[optB88-vdW] tetragonal BiOBr, uniaxial [100] strain of +0.75%: strain energy Es = 0.227 meV per atom, uniaxial stress σ (positive in tension) = 0.543 GPa
[DFT-PBEsol] ReY3B7 (No. 63), -2.4% (001) biaxial strain: maximum first-shell B–neighbour separation r_max = 1.940 Å, εzz (z normal to the (001) plane) = 1.221 %
[MACE-MPA-0 (machine-learned potential)] Ga4ZnNi (No. 12), -1.5% (001) biaxial strain: strain energy Es = 2.715 meV per atom, mean in-plane stress σ∥ (positive = tensile) = -1.697 GPa
[DFT-PBEsol] L12 In3Sc: density ρ = 7.312 g/cm³, average nearest-neighbor distance ⟨dNN⟩ = 3.150 Å, a = 4.455 Å, average nearest-neighbor distance at the 12-coordinate Sc site = 3.150 Å [expt.: a = 4.46 Å (diffraction)]
[DFT-PBE] AlGaNP (No. 25), uniaxially strained by +1.5% along [100], zero transverse strain (remark: doubtful): density of states within about 0.2 eV of the Fermi energy = 0.033 states/eV per atom
[DFT-PBEsol] rock-salt TiC, +2% (111) biaxial strain: total density of states (TDOS) at EF = 0.156 states/eV per atom, strain energy Es = 12.70 meV per atom, mean in-plane stress σ∥ (positive = tensile) = 10.18 GPa
[DFT-r2SCAN] SrSc2SnO6 (R32): average electron effective mass = 0.45 m_0
[PET-OMat-S (machine-learned potential)] TaS2, nanosheet: average in-plane Young's modulus of the sheet = 85.70 N/m